Calculated properties

| crystal | symmetry | method | result | experiment |
|---|---|---|---|---|
| CdIBr | Pmn21 | HSE06 with spin-orbit coupling | HSE06 band-gap energy (SOC included) 2.53 eV; spin splitting at the top of the valence band with the HSE06 hybrid functional 88 meV; Rashba spin-orbit coupling parameter at the top of the valence band in HSE06 0.98 eV Å; proportion of spin along one axis at the top of the valence band (HSE06 functional) 100 %; overall single-axis fraction of the VBM spin texture (HSE06) 100 %; spin splitting at the bottom of the conduction band with the HSE06 hybrid functional 9 meV | - |
| BiInTeSe2 | R3m, #160 | HSE06 with spin-orbit coupling | HSE06 band-gap energy (SOC included) 0.27 eV; spin splitting at the top of the valence band with the HSE06 hybrid functional 0.000 meV; Rashba spin-orbit coupling parameter at the top of the valence band in HSE06 0.00 eV Å; spin splitting at the bottom of the conduction band with the HSE06 hybrid functional 162 meV; Rashba parameter at the conduction band minimum (HSE06) 1.53 eV Å; uniaxial spin fraction at the CB edge (HSE06) 50 % | - |
| Ru3GaSiP | P212121, #19 | HSE06 with spin-orbit coupling | HSE06 band-gap energy (SOC included) 0.58 eV; spin splitting at the top of the valence band with the HSE06 hybrid functional 72 meV; spin splitting at the bottom of the conduction band with the HSE06 hybrid functional 52 meV; ΔE_valley (VBM, HSE06) 72 meV; difference between the minimum direct gap and the fundamental gap (HSE06+SOC) 0.04 eV | - |
| AuSbTe | Pca21 | HSE06 with spin-orbit coupling | HSE06 band-gap energy (SOC included) 0.39 eV; spin splitting at the top of the valence band with the HSE06 hybrid functional 65 meV; Rashba spin-orbit coupling parameter at the top of the valence band in HSE06 1.04 eV Å; proportion of spin along one axis at the top of the valence band (HSE06 functional) 100 %; overall single-axis fraction of the VBM spin texture (HSE06) 51 %; spin splitting at the bottom of the conduction band with the HSE06 hybrid functional 90 meV | - |
| CsBiF4 | P21, #4 | HSE06 with spin-orbit coupling | HSE06 band-gap energy (SOC included) 5.42 eV; spin splitting at the top of the valence band with the HSE06 hybrid functional 1 meV; Rashba spin-orbit coupling parameter at the top of the valence band in HSE06 0.04 eV Å; spin splitting at the bottom of the conduction band with the HSE06 hybrid functional 184 meV; ΔE_valley (VBM, HSE06) 0.000 meV; difference between the minimum direct gap and the fundamental gap (HSE06+SOC) 0.08 eV | - |
| Ba2InSbSe5 | Cmc21, #36 | HSE06 with spin-orbit coupling | HSE06 band-gap energy (SOC included) 1.47 eV; spin splitting at the top of the valence band with the HSE06 hybrid functional 16 meV; spin splitting at the bottom of the conduction band with the HSE06 hybrid functional 0.000 meV; Rashba parameter at the conduction band minimum (HSE06) 0.20 eV Å; uniaxial spin fraction at the CB edge (HSE06) 95 %; overall single-axis fraction of the CBM spin texture (HSE06) 95 % | band gap 1.92 eV (powder) |
| Ga2Te11(NH2)2 | P1, #1 | HSE06 with spin-orbit coupling | HSE06 band-gap energy (SOC included) 0.97 eV; spin splitting at the top of the valence band with the HSE06 hybrid functional 162 meV; spin splitting at the bottom of the conduction band with the HSE06 hybrid functional 68 meV; Rashba parameter at the conduction band minimum (HSE06) 0.63 eV Å; uniaxial spin fraction at the CB edge (HSE06) 69 %; overall single-axis fraction of the CBM spin texture (HSE06) 60 % | - |
| Ba4SbTe2F7 | R3m | HSE06 with spin-orbit coupling | HSE06 band-gap energy (SOC included) 0.64 eV; spin splitting at the top of the valence band with the HSE06 hybrid functional 24 meV; Rashba spin-orbit coupling parameter at the top of the valence band in HSE06 0.41 eV Å; proportion of spin along one axis at the top of the valence band (HSE06 functional) 50 %; overall single-axis fraction of the VBM spin texture (HSE06) 50 %; spin splitting at the bottom of the conduction band with the HSE06 hybrid functional 10 meV | - |